Calculated properties

Task: estimate the PBE+U result for W₂FeMnO₈ (C2/m).
Answer: largest single-site spin moment (m_max) 4.620 μ_B

Q: What does GGA-PBE give for spinel Fe₂MnO₄ (Fd3̄m)?
A: The largest single-site spin moment (m_max) is 3.772 μ_B.
When it is measured, the ordered moment is 4.6 μB (spinel, for Mn, 4.2 K, tetrahedral A-site average, about 81% Mn, rest Fe, neutron diffraction).

Task: estimate the PBE+U result for Na2CoSi2O6 (Fdd2).
Answer: largest single-site spin moment (m_max) 2.690 μ_B

Task: estimate the PBE+rVV10L result for VHfSe₄ (P4/mmm).
Answer: largest single-site spin moment (m_max) 1.918 μ_B

Q: What does PBE+U give for MgMnGeO4 (Pnma)?
A: The largest single-site spin moment (m_max) is 4.640 μ_B.

Task: estimate the LDA+U result for TiBrCl (Imma).
Answer: largest single-site spin moment (m_max) 1.649 μ_B

Task: estimate the GGA-PBEsol result for Re₂K₃OBr₁₀ (I4/mmm).
Answer: largest single-site spin moment (m_max) 1.099 μ_B

Q: What does GGA-PBEsol give for La2TiBiO6 (R3)?
A: The largest single-site spin moment (m_max) is 0.107 μ_B.

Q: What does GGA-PBE give for Na4IrO4 (I4/m) (-3.6% uniaxial strain along [110])?
A: The largest single-site spin moment (m_max) is 1.617 μ_B, the E_strain is 4.496 meV per atom and the longitudinal stress in uniaxial tension (+) or compression (−) is -2.931 GPa.

Task: estimate the HSE result for cubic GaV₄S₈.
Answer: largest single-site spin moment (m_max) 1.435 μ_B
As measured, GaV4S8 (rhombohedral lacunar spinel, R3m) has an ordered moment of 0.22 μB (for V, 1.5 K, powder neutron diffraction).

Task: estimate the r²SCAN result for Ru₄Co₃BaO₁₂ (Im3̄).
Answer: largest single-site spin moment (m_max) 1.690 μ_B

Q: What does HSE give for Cr₂BiTlO₆ (Pmm2) (on the lattice of TlBiMo2O6)?
A: The largest single-site spin moment (m_max) is 2.639 μ_B.

Task: estimate the PBEsol+U result for a sheet of CdMnCl4 (+1.2% biaxial strain in its plane).
Answer: largest single-site spin moment (m_max) 4.647 μ_B, E_strain 1.382 meV per atom and average in-plane stress (tensile positive) 0.498 N/m

Task: estimate the GGA-PBE result for Cd₂EuSb₂ (P3̄m1) (at 6 GPa).
Answer: largest single-site spin moment (m_max) 6.803 μ_B

Q: What does GGA-PBE give for Zn₂MnTe₃ (Cm) (+0.8% uniaxial strain along [100])?
A: The largest single-site spin moment (m_max) is 4.155 μ_B, the E_strain is 0.288 meV per atom and the longitudinal stress in uniaxial tension (+) or compression (−) is 0.382 GPa.

Q: What does GGA-PBE give for Al₄Cu₃Ti₇ (P4mm) (remark: doubtful)?
A: The largest single-site spin moment (m_max) is 0.362 μ_B.